DFT results

* Ag<sub>2</sub>ZnSiSSe<sub>3</sub> in P1: r2SCAN volume 23 Å3/atom
* Ba2LaTaO6 in R-3, at 6 GPa: PET-OMat-S (machine-learned potential) volume 16 Å3/atom
* Cd<sub>2</sub>Zn<sub>3</sub>Te<sub>5</sub> in I-4m2: revTPSS volume 31 Å3/atom
* Ga4N2PAs in P3m1, P3m1 order with 40% unlike pairs: PET-OMat-S (machine-learned potential) volume 17 Å3/atom
* ScSeF in Pmmn: r²SCAN+D3(BJ) volume 20 Å3/atom
* KNaBeGeCl6 in R3, -2% biaxial strain in the (0001) plane: HSE06 volume 29 Å3/atom
* SiSSe in P21/c, -2% uniaxial strain along [001]: PET-OMAD-S+D3(BJ) (machine-learned potential) volume 22 Å3/atom
* In<sub>2</sub>GaBN<sub>4</sub> in I-42m: PBEsol volume 11 Å3/atom
* K2HgSnSe4 in I-42m: HSE06 volume 30 Å3/atom; vs lab value: volume = 28.27 Å³/atom (diffraction)
* TiPd<sub>2</sub> in I4/mmm, under an applied pressure of 10 GPa: PET-OMAD-S (machine-learned potential) volume 14 Å3/atom
* AgSc4AlSe8 in P-42m, +1.2% uniaxial strain along [100]: PBEsol volume 28 Å3/atom
* Cu9In4 in P-43m: r2SCAN volume 14 Å3/atom
* Ni<sub>2</sub>Cu<sub>3</sub> in Immm: r2SCAN (remark: doubtful) volume 11 Å3/atom
* Ba<sub>2</sub>BiTaO<sub>6</sub> in Pmm2: PBEsol volume 17 Å3/atom
* SnSiO3 in P2/c: PBEsol volume 15 Å3/atom
* Ru<sub>2</sub>FeAl in Fm-3m, (110) plane strained biaxially by +1.6%: MACE-MPA-0 (machine-learned potential) (remark: not the ground state) volume 14 Å3/atom
* LuNbSe<sub>4</sub> in C2/c, (001) plane strained biaxially by +1%: PBEsol volume 24 Å3/atom
* CdSc<sub>2</sub>Ni in P4/mmm: PBEsol volume 18 Å3/atom
* C<sub>10</sub>H<sub>8</sub>As<sub>3</sub>O<sub>6</sub>Ta in C2: rVV10 volume 14 Å3/atom
* BaAg<sub>2</sub>Pd in Cmcm, (100) plane strained biaxially by -0.8%: r2SCAN volume 25 Å3/atom
* MnP-type zirconium monotelluride, under an applied pressure of 3 GPa: MS-PBEl volume 24 Å3/atom; vs lab value: ZrTe (Pnma) at ambient pressure: volume = 24.20 Å³/atom (293 K, diffraction)
* CuInGaTe<sub>4</sub> in P222: SevenNet-0 (machine-learned potential) (remark: doubtful: it relaxed to a cell whose proportions differ from the given one's by over 8%) volume 32 Å3/atom
* WRh<sub>3</sub> in Pm-3m: MACE-MPA-0 (machine-learned potential) volume 14 Å3/atom; vs lab value: WRh3 (P63/mmc): volume = 14.00 Å³/atom (diffraction)
* Cd2Hg2S2SeTe in Amm2: Stillinger-Weber (force field) volume 28 Å3/atom
* CeNi<sub>2</sub>P<sub>2</sub> in I4/mmm: TM volume 14 Å3/atom
* tristrontium aluminate in R-3c: PBEsol volume 15 Å3/atom
* Sr<sub>4</sub>MgZn<sub>3</sub>Ge<sub>4</sub> in Imm2: PBEsol volume 24 Å3/atom
* Ca<sub>4</sub>HfPtO<sub>8</sub> in P2/m, (010) plane strained biaxially by -1.5%: PBEsol volume 12 Å3/atom
* Ag<sub>6</sub>SnSO<sub>8</sub> in I4<sub>1</sub>/amd, (110) plane strained biaxially by +2%: PBEsol volume 14 Å3/atom
* In2CuGeO5 in P3m1: rev-vdW-DF2 volume 13 Å3/atom
* L12 FePt<sub>3</sub>: r2SCAN (remark: not the ground state) volume 15 Å3/atom; vs lab value: volume = 14.42 Å³/atom (diffraction)
* HfTiAl in P6<sub>3</sub>/mmc: LDA volume 17 Å3/atom